Simulation summary

PBEsol gives Na₂ZnHfO₄ (C2/m) (+2.4% shear strain between [010] and [100]) a strain energy Es of 0.934 meV/atom and a shearing stress of 1.070 GPa.

PBEsol predicts that MgCdZrGeO₆ (R3) has a hole effective mass mh* harmonically averaged over directions of 1.995 m₀.

PET-OMat-S (machine-learned potential) predicts that FeCo₃S₈ (R3̄) (-1% biaxial strain in the (0001) plane) has a strain energy Es of 2.341 meV/atom and an avg. in-plane stress (+ = tension) of -2.769 GPa.

PBEsol predicts that Y₂TlAs₃ (P6̄m2) has a mass density of 6.832 g/cm3, a mean nearest-neighbour distance of 2.880 Å, an a of 4.062 Å, a cell length c of 10.32 Å and an average Tl-site bond length (6 nearest neighbors) of 2.938 Å.

In experiments on IrO2 (P42/mnm), the formation enthalpy is -240.16 kJ/mol (298 K). rSCAN predicts that anatase IrO₂ (I4₁/amd) (remark: doubtful: it includes the strain energy of another functional's geometry) has an E_f of -0.65 eV/atom.

PET-OMat-S (machine-learned potential) predicts that ordered InP₀.₃₇₅As₀.₆₂₅ (Amm2) (remark: without LO-TO splitting) has a highest-frequency Γ mode without LO–TO splitting of 300 1/cm.

LDA gives CoSbS2Te2 (P-6m2) a N(E) within ~0.2 eV of EF of 0.568 states/eV per atom.

mBJ predicts that cubic perovskite PbTiO₃ (at 10 GPa) has a computed minimum direct band gap of 2.185 eV.

PBEsol gives HfMoN₂ (P6̄) a N(E) within ~0.4 eV of EF of 0.187 states/eV per atom.

When unstrained CuF2 (P21/c) is measured, the volume is 11.45 Å³/atom (diffraction). MACE-MPA-0 (machine-learned potential) gives monoclinic CuF2 (P21/c) (-4.5% uniaxial strain along [001]) (remark: not the ground state) a V/N of 12.3 Å³/atom.

WC predicts that Zr₂InC MAX phase (P6₃/mmc) has a V/N of 18.1 Å³/atom.

LAK gives BaPt₅ (P6/mmm) a V/N of 20.4 Å³/atom.

PW91 gives ordered CdS₀.₅Se₀.₂₅Te₀.₂₅ (R3m) (remark: doubtful: so small a gap may close between the k-points) a computed band gap of 0.03 eV.

HSE06@PBE gives KO (P-62m) a computed minimum direct band gap of 4.223 eV.

SevenNet-0 (machine-learned potential) predicts that ZnSn₃Te₄ (Pm3̄m) has an arithmetic mean of the Voigt and Reuss shear moduli of 16.08 GPa, a Young's modulus E in the Hill approximation of 42.18 GPa, an elastic constant C11 of 90.59 GPa, an elastic constant C12 of 10.59 GPa, an elastic constant C44 of 7.79 GPa and a Poisson's ratio νH in the Hill approximation of 0.311.

PBEsol gives ordered Hf₀.₂Zr₀.₄Ti₀.₄N (R3̄m) (-2% uniaxial strain along [0001]) a mean transverse strain ε_trans of 0.620 %.

GW (G0W0 from PBEsol) predicts that ordered W₀.₅Mo₀.₅S₀.₂₅Te₁.₇₅ (Pm) has a computed minimum direct band gap of 0.987 eV.

When PtSi (Pnma) is measured, the volume is 14.79 Å³/atom (diffraction). PET-OMat-S (machine-learned potential) gives MnP-type PtSi a V/N of 15.3 Å³/atom.

In experiments on C (diamond, Fd-3m), the smallest direct gap is 7.3 eV. GW (G0W0 from PBE) predicts that C (R-3) has a computed minimum direct band gap of 5.997 eV.

r²SCAN predicts that a sheet of WTe2 (+1.6% uniaxial strain in its plane, at right angles to a shortest lattice vector, other dimensions held) has an E_vac − E_CBM of 3.59 eV.

PET-MAD-S 1.6 (machine-learned potential) predicts that ZrTiSi4 (F222) (+3% uniaxial strain along [001]) has a V/N of 15.6 Å³/atom.

Measurements on unstrained CdTiO3 (R-3) find a volume of 11.85 Å³/atom (diffraction). LDA predicts that ilmenite CdTiO₃ (R3̄) (-2% biaxial strain in the (0001) plane) has a V/N of 11.2 Å³/atom.

PET-OMat-S (machine-learned potential) gives ordered Sn₀.₅Si₂Ge₁.₅C (Cm) (+2% uniaxial strain along [001]) a strain energy Es of 3.930 meV/atom and an axial stress under uniaxial loading (tensile positive) of 3.598 GPa.

PBE predicts that KScSn2O6 (Amm2) (remark: doubtful: it includes the strain energy of another functional's geometry) has an E_f of -1.87 eV/atom.